Computed values

At the DFT (PBE) level, Ga₂CS (space group #160) shows a V/N of 16.7 Å3/atom.
At the PBE+U level, manganese chromium oxide (MnCr₂O₅) (space group #63) shows a V/N of 11.3 Å3/atom.
According to rev-vdW-DF2, MnGe3SSe3 (space group Pm) has a V/N of 21.4 Å3/atom.
At the DFT (PBE) level, titanium cobalt germanide (TiCo₆Ge₆) (space group #191) shows a V/N of 13.0 Å3/atom.
According to DFT (r2SCAN), the Ta-W-Mo compound TaW₂Mo₂ (space group #12) (+0.8% (001) biaxial strain) has a V/N of 16.3 Å3/atom.
According to DFT (PBE), GaAlN2 (space group P3m1) has a V/N of 11.3 Å3/atom.
At the DFT (PBE) level, ordered InP₀.₅As₀.₅ (space group #115) (at 1 GPa) shows a V/N of 27.5 Å3/atom.
According to DFT (PBEsol), In₂Ga₃P₂As₃ (space group #8) (+1% (010) biaxial strain) has a V/N of 24.0 Å3/atom.
At the DFT (PBE) level, TaNbN2 (space group P-3m1) (+2.4% biaxial strain in the (0001) plane) shows a V/N of 11.1 Å3/atom.
At the GFN1-xTB (tight binding) level, Si₃Ge₂Sn (space group #44) (-0.5% (001) biaxial strain) shows a V/N of 24.1 Å3/atom.
At the DFT (PBE) level, Li₆F₅Br (space group #10) (at 2 GPa) shows a V/N of 10.8 Å3/atom.
According to DFT (r2SCAN), L12 Fe₃Ga (spin polarization neglected) has a V/N of 11.1 Å3/atom. Measurements on Fe3Ga (Pm-3m) find a volume of 12.45 Å³/atom (diffraction).
At the PBE+D3 level, magnesium chloride (MgCl₂) (space group #136) (-1% (001) biaxial strain) shows a V/N of 22.3 Å3/atom. Experimentally, unstrained MgCl2 (P-3m1) has a volume of 22.68 Å³/atom (diffraction).
According to LAK, titanium niobium nitride (Ti₃Nb₂N₅) (space group #166) has a V/N of 10.3 Å3/atom.
According to PET-OMat-S (machine-learned potential), ZrSi₂N₄ (space group #160) (+3.6% (0001) biaxial strain) has a V/N of 10.8 Å3/atom.
According to RPBE, LiGaAsCl (space group #24) (+2% (010) biaxial strain) has a V/N of 26.2 Å3/atom.
At the PET-OMAD-S (machine-learned potential) level, ordered Si₀.₅Ge₀.₅ (space group #156) shows a V/N of 21.3 Å3/atom.
According to DFT (r2SCAN), cesium silver aluminum chloride (Cs₂AgAlCl₆) (space group #225) has a V/N of 26.8 Å3/atom.
At the SevenNet-l3i5 (machine-learned potential) level, CdSnH₃F₃ (space group #47) shows a V/N of 18.7 Å3/atom.
According to DFT (PBE), Ga2SiO5 (space group Pnnm) (+1% biaxial strain in the (010) plane) has a V/N of 12.3 Å3/atom.
According to MACE-MPA-0 (machine-learned potential), ordered Mg₀.₂₅Cd₀.₇₅S (space group #160) (+1.6% [0001] uniaxial strain) has a V/N of 25.7 Å3/atom.
At the DFT (PBEsol) level, ordered Mg₀.₂Zn₀.₈O (space group #160) shows a V/N of 11.8 Å3/atom.
According to DFT (PBEsol), hafnium indium nitride (Hf₃InN₄) (space group #221) has a V/N of 11.8 Å3/atom.
According to PET-OMat-S (machine-learned potential), niobium nitride (Nb₂N) (space group #164) has a V/N of 14.0 Å3/atom.
At the revPBE level, beta-MoSi₂ (space group #180) shows a V/N of 13.6 Å3/atom. When MoSi2 (I4/mmm) is measured, the volume is 13.42 Å³/atom (diffraction).
At the DFT (LDA) level, zirconium telluride (ZrTe₂) (space group #164) shows a V/N of 27.7 Å3/atom.
According to PET-MAD-S 1.6 (machine-learned potential), W5Ge3Si7 (space group Fmm2) (+2% uniaxial strain along [100]) has a V/N of 14.1 Å3/atom.
According to DFT (PBE), Zn₃SSeTe (space group #156) has a V/N of 24.3 Å3/atom.
According to PBE+D3(BJ), Ti3S4Te2 (space group P-3m1) has a V/N of 20.1 Å3/atom.
According to optB88-vdW, WHf₂SiO₈ (space group #156) (at 8 GPa) (remark: doubtful: the cell isn't fully relaxed) has a V/N of 23.3 Å3/atom.
According to MACE-MPA-0 (machine-learned potential), aluminum bismuth oxide (AlBiO₄) (space group #154) has a V/N of 16.2 Å3/atom.
According to MACE-MPA-0 (machine-learned potential), SrPbTi2O6 (space group Fm-3m) (+2% biaxial strain in the (001) plane) has a V/N of 12.7 Å3/atom.